Computed values

formula	space group	system	theory	result	measured
alpha-Co2Si	-	double counting: fixed, kelvin: 600	PBEsol+DMFT at 600 K with a fixed double counting, paramagnetic	paramagnet's gap by DMFT 0.0 eV; mass enhancement by DMFT 1.6; electronic heat capacity coefficient γ by DMFT, per formula unit 14.2 mJ/(mol K²); paramagnet's largest lasting local moment along one axis by DMFT 0.3 μB; largest instantaneous local moment along one axis by DMFT 1.41 μB	Co2Si (Pnma): band gap 0 eV (metallic, no gap)
TlPtKH6	F-43m	-	evGW0	theoretical band gap 4.4 eV	-
Pd2Gd3	P4/mbm	-	r2SCAN	density 9.25 g/cm³	-
Ga4Au4Sr	P4/nbm	-	r2SCAN	density 10.09 g/cm³; energy above competing phases 29 meV/atom; cohesive energy 3.41 eV/atom; states at Fermi level 0.17 per eV per atom	-
FeNaK3Cl6	P21/m	-	r2SCAN+U+rVV10	density 1.54 g/cm³; energy above competing phases 126 meV/atom	FeNaK3Cl6 (rinneite, R-3c): density 2.347 g/cm³
IrSbP	P21/c	-	HSE06 with spin-orbit coupling	excess of the least direct gap over the band gap by HSE06 with spin-orbit coupling 0.02 eV; narrowing of HSE06's band gap by spin-orbit coupling 0.06 eV	-
beta-HgI2	-	-	rev-vdW-DF2	formation energy -0.2 eV per atom	formation enthalpy -102.9 kJ/mol (yellow, 298 K)
SrO	Imm2	-	r2SCAN	volume 19 Å³ per atom	SrO (Fm-3m): volume 14.99 Å³/atom (diffraction)
BiLi2Na	Fm-3m	-	r2SCAN+rVV10	net magnetic moment 0.0 μB per atom	-
K2MgSn	Cmcm	-	HSE06, on r2SCAN's cells	HSE06 gap's slope with pressure 165.0 meV per GPa	-
RuPaSbAs	P4/nmm	-	r2SCAN	net magnetic moment 0.0 μB per atom	-
CsPb2InO6	Immm	-	r2SCAN+rVV10	bulk modulus 52 GPa	-
Bi2La	C2/m	compare: mixture	BEEF-vdW	formation energy in BEEF-vdW -0.703 eV per atom; spread of the formation energy over BEEF-vdW's ensemble 0.164 eV per atom; spread of the energy above the mixture of its competing phases 69 meV per atom; share of the ensemble in which it lies below the mixture of its competing phases 64 %	-
TiTa2B6	P6/mmm	-	PBE	density 9.74 g/cm³; energy above competing phases 1 meV/atom; cohesive energy 7.37 eV/atom; states at Fermi level 0.25 per eV per atom	-
LaMnPO	P4/nmm	-	r2SCAN	formation energy -2.2 eV per atom	-
Ta2PdS6	C2/m	-	r2SCAN	formation energy -0.9 eV per atom	-